Simulation summary

formula	space group	system	theory	remark	result	observed
NbTiN$_2$	P$\bar{6}$m2, no. 187	-	optB88-vdW	-	volume per atom 10.2 Å³ per atom	-
ordered W$_{0.25}$Mo$_{0.75}$Te$_2$	Imm2, no. 44	-	GGA-PBE	doubtful: it includes the strain energy of another functional's geometry	formation enthalpy -0.17 eV per atom	-
Sr2TiMnO6	P4/mmm	+1% uniaxial strain along [100]	PET-OMat-S (machine-learned potential)	not the ground state	volume per atom 12.0 Å³ per atom	-
ordered Sn$_{0.125}$Si$_{0.375}$Ge$_{0.5}$	Cm, no. 8	+0.8% biaxial strain in the (001) plane	GGA-PBE	doubtful: the gap is so narrow that the bands may be crossed or inverted	calculated electronic band gap 0.02 eV	-
Pd$_5$Ca	P6/mmm, no. 191	on the lattice of SrPd5	DFT-LDA	without LO-TO splitting	highest Γ-point phonon frequency 264 cm⁻¹	-
LiMnO2	P2/c	at 4 GPa	CHGNet 0.3.0 (machine-learned potential)	-	volume per atom 9.2 Å³ per atom	LiMnO2 (Pmmn) at ambient pressure: volume 9.26 Å³/atom (diffraction)
AgCuIn4	I422	-3% biaxial strain in the (110) plane	GGA-PBEsol	-	volume per atom 19.8 Å³ per atom	-
CoCuSn2	Pmn21	-	GGA-PBE	-	volume per atom 17.2 Å³ per atom	-
Ru4GeSi3	R3	+2.4% biaxial strain in the (11-20) plane	PET-MAD-S 1.6+D3(BJ) (machine-learned potential)	without LO-TO splitting	highest Γ-point phonon frequency 408 cm⁻¹	-
NbZrHfN$_3$	Imm2, no. 44	+1% uniaxial strain along [100]	LAK	-	calculated electronic band gap 0.00 eV	-
Pb$_3$S$_2$Se	Immm, no. 71	+1.5% uniaxial strain along [100]	optB88-vdW	-	calculated electronic band gap 0.53 eV	-
Y$_2$La$_2$N$_3$F$_3$	Pm, no. 6	-1.6% uniaxial strain along [001]	SevenNet-0 (machine-learned potential)	-	volume per atom 17.4 Å³ per atom	-
Ga$_7$InPAs$_7$	Cm, no. 8	-	PBE+D4	-	formation enthalpy -0.28 eV per atom	-
CaCO$_3$	P321, no. 150	-	HSE06@PBE	-	calculated direct band gap 7.510 eV	-
zincblende WC	-	-	GGA-PBE	-	C44 22.39 GPa; ν$_H$ 0.444; v$_L$ (polycrystal) 4.913 km/s; polycrystalline shear wave velocity 1.554 km/s; θ$_D$ from elastic constants 224.4 K	WC (P-6m2): longitudinal speed of sound 7.18 km/s (ceramic, 98.5% dense, sound velocity measurement), transverse speed of sound 4.18 km/s (ultrasonic), Debye temperature 621 K (calorimetric, per gram-atom of alloy, low-temperature heat capacity); WC (hexagonal, P-6m2): Poisson's ratio 0.22
CsCl-type ZnTm	-	-	PET-OMat-S (machine-learned potential)	-	formation enthalpy -0.36 eV per atom	-
NiAl	R-3m	started as CuPt type	DFT-LDA	-	mean density of states in a window of roughly ±0.2 eV centred on E$_F$ 0.400 states/eV per atom; average Fermi velocity 6.285 10⁵ m/s	-
AlNbO4	Imm2	+3% biaxial strain in the (001) plane	GGA-PBEsol	doubtful	reciprocal of the direction-averaged inverse hole effective mass 2.931 m₀	-
ordered Cd$_{0.5}$Zn$_{0.5}$Te	P$\bar{4}$m2, no. 115	-	PBE+D4+SOC	without LO-TO splitting	highest Γ-point phonon frequency 171 cm⁻¹	-
CdCsBr$_3$	P6$_3$/mmc, no. 194	-	HSE06@PBE	-	calculated direct band gap 3.978 eV	optical gap 4.1 eV (experimental value quoted from earlier work)
HfFe6Ge6-type Sn$_6$Mn$_6$Lu	-	+2% biaxial strain in the (0001) plane, other dimensions held	GGA-PBE	-	average nearest-neighbor distance 2.779 Å; shortest bond length from Lu to its first coordination sphere 2.976 Å; distance from Lu to its farthest first-shell neighbor 3.550 Å	-
ordered InAs$_{0.625}$Sb$_{0.375}$	Pmm2, no. 25	Pmm2 order with 38% unlike pairs	PET-OMat-S (machine-learned potential)	-	relative energy vs. Pm ordering -2.884 meV per atom	-
Ni$_3$RuSi$_8$	Cmmm, no. 65	-	PET-OMat-S (machine-learned potential)	without LO-TO splitting	highest Γ-point phonon frequency 402 cm⁻¹	-
LaMg$_4$Ca	F$\bar{4}$3m, no. 216	-	r²SCAN	-	formation enthalpy -0.14 eV per atom	-
ordered Si$_{0.125}$Ge$_{0.875}$	P$\bar{4}$3m, no. 215	-0.8% biaxial strain in the (111) plane	Tersoff (force field)	-	lowest optical phonon frequency at Γ (imaginary shown as negative) 156.8 cm⁻¹	-
SnGe	F-43m	-	DFT-LDA	-	volume per atom 28.3 Å³ per atom	-
Y3In3AlGaN8	Cm	+2.4% uniaxial strain along [001]	PET-OMAD-S (machine-learned potential)	-	volume per atom 12.4 Å³ per atom	-
TiSiC2	P63mc	+0.8% uniaxial strain along [0001]	GGA-PBEsol	-	ΔE vs. the undeformed cell 0.308 meV per atom; uniaxial stress (+ tensile, − compressive) 1.436 GPa	-
In$_4$Cu	Ccce, no. 68	-	MACE-MPA-0 (machine-learned potential)	-	lowest optical phonon frequency at Γ (imaginary shown as negative) 31.28 cm⁻¹	-
Zn$_2$Au	I4/mmm, no. 139	-	GGA-PBEsol	-	volume per atom 15.0 Å³ per atom	-
fcc Ni	-	-	r²SCAN	-	C12 174.1 GPa; C44 142.6 GPa; maximum site-projected spin moment 0.737 μB; ν$_H$ 0.292; v$_L$ (polycrystal) 6.235 km/s; polycrystalline shear wave velocity 3.378 km/s	C12 150 GPa (fcc, single crystal, 300 K), C44 124.7 GPa (cubic, single crystal, 298 K), ordered moment 0.6 μB (for Ni, reduced to saturation at 0 K), Poisson's ratio 0.31 (293 K), longitudinal speed of sound 5.6 km/s (isotropic), transverse speed of sound 3.13 km/s
hcp Cu	P63/mmc	at 6 GPa	GGA-PBE	-	calculated electronic band gap 0.00 eV	Cu (Fm-3m) at ambient pressure: band gap 0 eV (a metal, no gap)